Computed values

When the potassium ruthenium oxide KRu4O8 [I4/m] (compare: elements) is calculated with RPBE, the V_0 (RPBE) is 12.43 Å^3/atom, the RPBE enthalpy of formation ΔH_f at 0 K is -0.915 eV/atom and the maximum local magnetic moment (RPBE) is 0.00 Bohr magnetons. In experiments on KRu4O8 (I4/m), the volume is 11.72 Å³/atom (diffraction).
We ran RPBE on the chromium gallium nitride Cr3GaN [P-4m2] (compare: elements) and found that its V_0 (RPBE) is 12.24 Å^3/atom, its RPBE enthalpy of formation ΔH_f at 0 K is -0.182 eV/atom and its maximum local magnetic moment (RPBE) is 1.81 Bohr magnetons.
We ran RPBE on the iron cobalt germanide Fe2Co3Ge [P-3m1] (compare: mixture) and found that its V_0 (RPBE) is 12.06 Å^3/atom, its RPBE enthalpy of formation ΔH_f at 0 K is -0.133 eV/atom and its maximum local magnetic moment (RPBE) is 2.95 Bohr magnetons.
We ran RPBE on AlHf2N MAX phase (compare: mixture) and found that its V_0 (RPBE) is 16.15 Å^3/atom and its RPBE enthalpy of formation ΔH_f at 0 K is -0.951 eV/atom.
We ran RPBE on Hg2Cd [I4/mmm] (compare: elements) and found that its V_0 (RPBE) is 32.07 Å^3/atom and its RPBE enthalpy of formation ΔH_f at 0 K is 0.171 eV/atom.
We ran RPBE on Gd4Au2O9 [Pbcn] (compare: elements) and found that its V_0 (RPBE) is 14.56 Å^3/atom, its RPBE enthalpy of formation ΔH_f at 0 K is -2.231 eV/atom and its maximum local magnetic moment (RPBE) is 6.81 Bohr magnetons. Experiment gives it a volume of 14.50 Å³/atom (diffraction).
We ran RPBE on intermetallic TmZnSn2 [P4/nmm] (compare: mixture) (remark: 4f levels left out) and found that its V_0 (RPBE) is 23.79 Å^3/atom and its RPBE enthalpy of formation ΔH_f at 0 K is -0.366 eV/atom.
When the zirconium copper phosphide Zr4CuP [P4/mcc] (compare: mixture) is calculated with RPBE, the V_0 (RPBE) is 19.34 Å^3/atom and the RPBE enthalpy of formation ΔH_f at 0 K is -0.560 eV/atom.
When the potassium nickel arsenide K2Ni12As7 [P-6] (compare: mixture) is calculated with RPBE, the V_0 (RPBE) is 14.95 Å^3/atom and the RPBE enthalpy of formation ΔH_f at 0 K is -0.201 eV/atom. In the lab, K2Ni12As7 (P-6) shows a volume of 13.72 Å³/atom (diffraction).
We ran RPBE on the lanthanum carbide La2C [R-3m] (compare: elements) and found that its V_0 (RPBE) is 28.97 Å^3/atom and its RPBE enthalpy of formation ΔH_f at 0 K is -0.121 eV/atom.
When the gallium hafnium nitride Ga2Hf5N3 [R-3m] (compare: mixture) is calculated with RPBE, the V_0 (RPBE) is 15.15 Å^3/atom and the RPBE enthalpy of formation ΔH_f at 0 K is -1.074 eV/atom.
When ZnAlPS [R3m] (compare: mixture) is calculated with RPBE, the V_0 (RPBE) is 21.09 Å^3/atom and the RPBE enthalpy of formation ΔH_f at 0 K is -0.714 eV/atom.
We ran RPBE on intermetallic CaNiIn4 [Cmcm] (compare: mixture) and found that its V_0 (RPBE) is 24.12 Å^3/atom and its RPBE enthalpy of formation ΔH_f at 0 K is -0.272 eV/atom. In experiments on CaNiIn4 (Cmcm), the volume is 22.13 Å³/atom (diffraction).
When phoenicochroite (basic lead chromate) (compare: mixture) is calculated with RPBE, the V_0 (RPBE) is 18.60 Å^3/atom and the RPBE enthalpy of formation ΔH_f at 0 K is -1.496 eV/atom. Experimentally, it has a volume of 16.27 Å³/atom (293 K, diffraction) and a formation enthalpy of -1172 kJ/mol (298.15 K, acid solution calorimetry).